{"formula": "Sn₅MgO₆", "sg": "P3m1", "xc": "HSE06@PBE", "theoretical smallest direct gap [eV]": 2.207}
{"formula": "disodium peroxide", "sg": "P-62m", "xc": "DFT-PBE", "lattice constant a [Å]": 6.279, "lattice constant c [Å]": 4.508, "density [g/cm³]": 2.524, "mean distance to the nearest neighbour [Å]": 1.964, "observed": "a = 6.22, c = 4.47 Å, density 2.6 g/cm³ (hexagonal)"}